Simulation summary

We ran DFT-HSE06 on TlCuTiS₃ (#11) and found that its calculated band gap Eg is 1.03 eV. When Pt₅Sn (#12) (non-spin-polarized) is calculated with DFT-r2SCAN, the calculated band gap Eg is 0.00 eV. When Rb₂GeTeO₆ (#146) is calculated with G0W0 with spin-orbit coupling, the calculated band gap Eg is 5.59 eV. We ran DFT-HSE06 on TiOS (#198) and found that its calculated band gap Eg is 2.41 eV. We ran DFT-r2SCAN on Ti₄ZnGa₃ (#69) and found that its calculated band gap Eg is 0.00 eV. We ran DFT-HSE06 on S₄N₂ (#102) and found that its calculated band gap Eg is 2.12 eV. When high-temperature monoclinic BiPO₄ is calculated with DFT-HSE06, the calculated band gap Eg is 5.23 eV. Experiment gives it an optical gap of 4.2 eV (from a Tauc plot for an indirect gap, at an unstated temperature, by diffuse reflectance, on a powder). When ZnGa4As4S (R3m) is calculated with DD-r2SCANH with spin-orbit coupling, the calculated band gap Eg is 1.40 eV. When BeHCl (Cmc21) is calculated with DFT-HSE06, the calculated band gap Eg is 6.81 eV. When ordered Mg₀.₇₅Zn₀.₂₅O (#221) is calculated with DFT-HSE06, the calculated band gap Eg is 4.21 eV. When ordered Hg₀.₅Cd₀.₅Te₀.₅Se₀.₅ (#160) is calculated with HSE06 with spin-orbit coupling, the calculated band gap Eg is 0.10 eV. We ran G0W0 with spin-orbit coupling on Bi₂OTe₂ (#129) and found that its calculated band gap Eg is 0.52 eV. We ran r2SCANh on Lu2Pt2O7 (Fd-3m) and found that its calculated band gap Eg is 2.96 eV. We ran DD-RSH-CAM with spin-orbit coupling on ZrOSe (#198) and found that its calculated band gap Eg is 2.96 eV. We ran DFT-HSE06 on Ca₂CoIrO₆ (#14) and found that its calculated band gap Eg is 0.97 eV. When MoAlB MAB phase is calculated with DFT-r2SCAN, the calculated band gap Eg is 0.00 eV. In the lab, it shows a band gap of 0 eV (a metal, no gap).